DFT results

[r2SCAN0] BaBeF4 (I41/a): volume = 14 Å³/atom; vs measured: BaBeF4 (Pnma): volume 13.59 Å³/atom (diffraction)
[DFT-PBE] Mo₃As₂O₁₂ (P31m, trigonal): volume = 16 Å³/atom
[HSEsol] Al₂AsP (Pmc2₁, orthorhombic): volume = 21 Å³/atom
[DFT-r2SCAN] 3R-CuGaO₂: volume = 11 Å³/atom; vs measured: volume 11.32 Å³/atom (diffraction)
[DFT-r2SCAN] Ni₅Ga₃ (Pbam, orthorhombic), spin polarisation off: volume = 11 Å³/atom; vs measured: Ni5Ga3 (Cmmm): volume 11.92 Å³/atom (diffraction)
[r2SCAN+rVV10] Th₂O₃I₂ (P3̄m1, trigonal): volume = 23 Å³/atom
[r2SCAN+rVV10] Li₇LaGe₂ (R3̄m, rhombohedral), spin polarisation off: volume = 20 Å³/atom
[r2SCAN+rVV10] Bi₂AcO₄Br (P4/mmm, tetragonal): volume = 19 Å³/atom
[DFT-r2SCAN] wolframite-type FeMoO4 (P2/c): volume = 11 Å³/atom
[DFT-PBE] BH₃ (P2₁/c, monoclinic), spin polarisation off: volume = 13 Å³/atom
[r2SCAN+rVV10] Sr₂NI (R3̄m, rhombohedral), spin polarisation off: volume = 27 Å³/atom; vs measured: Sr2NI (R-3m): volume 26.69 Å³/atom (150 K, diffraction)
[r2SCAN+rVV10] CsMn₂NS (I4mm, tetragonal): volume = 20 Å³/atom
[r2SCANh] K₆Ca(NO₃)₈ (R3m, rhombohedral): volume = 15 Å³/atom
[DFT-PBE] Sr2CoAl6 (Fm-3m): volume = 20 Å³/atom
[DFT-r2SCAN] RbAlSiS₄ (I4̄, tetragonal): volume = 27 Å³/atom
[r2SCAN+U] Fe₂BP₃O₁₂ (P6₃/m, hexagonal): volume = 12 Å³/atom; vs measured: volume 11.49 Å³/atom (293 K, diffraction)
[DFT-r2SCAN] BaSrCa2Te4 (P4/nmm): volume = 37 Å³/atom
[DFT-r2SCAN] PbS (R3m, rhombohedral): volume = 42 Å³/atom; vs measured: PbS (Fm-3m): volume 26.06 Å³/atom (250 K, diffraction)
[DFT-HSE06] LaAuO₃ (Ama2, orthorhombic): volume = 15 Å³/atom; vs measured: LaAuO3 (Pbcm): volume 15.02 Å³/atom (diffraction)
[DFT-r2SCAN] MnFe₅N₂ (C2, monoclinic): volume = 11 Å³/atom
[DFT-r2SCAN] Na₂CrOsO₆ (Fm3̄m, cubic): volume = 11 Å³/atom
[DFT-PBE] LaBO₃ (P2₁2₁2₁, orthorhombic): volume = 12 Å³/atom; vs measured: LaBO3 (Pnma): volume 12.52 Å³/atom (diffraction)
[DFT-r2SCAN] LiAlH₂ (C2/c, monoclinic): volume = 14 Å³/atom
[DFT-r2SCAN] KFe2Cr2Se5 (R3m): volume = 20 Å³/atom